DFT results

When CdO3Ti (R-3) is measured, the formation enthalpy is -1231 kJ/mol (298 K, Barin's thermochemical tables).
Task: estimate the MACE-MPA-0 (machine-learned potential) result for ferroelectric perovskite CdO₃Ti (Pna2₁).
Answer: formation enthalpy -2.38 eV per atom

Task: estimate the rev-vdW-DF2 result for C₂HgN₂Se₂ (C2/m).
Answer: V/N 21.8 Å³/atom

In experiments on CsAu (Pm-3m), the optical gap is 2.5 eV (strong excitonic absorption threshold, weaker absorption at lower energies, optical absorption).
Q: What does GW (G₀W₀@PBE) give for CsAu intermetallic (Pm-3m)?
A: The theoretical Eg is 1.94 eV.

Q: What does DFT (LDA) give for HfZr₄Zn intermetallic (P4/mmm)?
A: The mean density of states in a window of roughly ±0.2 eV centred on EF is 1.338 states/eV per atom.

Task: estimate the hybrid DFT (HSE06) result for the cadmium mercury zinc sulfide Cd₂HgZnS₄ (R3m).
Answer: formation enthalpy -0.64 eV per atom

Task: estimate the hybrid DFT (HSE06) result for BrCl₅Cs₂Ge (I4mm) (ε_[001] = -1.5%, uniaxial).
Answer: V/N 32.7 Å³/atom

Task: estimate the HSE12s result for Ti3Bi2Sb (Cmcm).
Answer: mean density of states in a window of roughly ±0.4 eV centred on EF 0.521 states/eV per atom

Task: estimate the DFT (PBEsol) result for the strontium gold oxide SrAuO₂ (C2/m) (-1.5% axial strain along [010] at fixed cross-section) (remark: doubtful).
Answer: harmonic average of the effective mass of holes over crystal directions 1.332 mₑ

Task: estimate the DFT (PBEsol) result for Ru₄Cu₅Al₃ intermetallic (P3m1).
Answer: mean density of states in a window of roughly ±0.4 eV centred on EF 0.664 states/eV per atom

Task: estimate the DFT (PBEsol) result for Ba2IrRhBi2F2 (P-4m2).
Answer: mean density of states in a window of roughly ±0.2 eV centred on EF 0.573 states/eV per atom

Q: What does DFT (PBEsol) give for AgBGaLiO₄ (I-4)?
A: The harmonic average of the effective mass of holes over crystal directions is 1.439 mₑ.

Q: What does DFT (LDA) give for the indium aluminum antimonide In₃AlSb₄ (P4/mmm) (remark: doubtful)?
A: The mean density of states in a window of roughly ±0.2 eV centred on EF is 0.548 states/eV per atom.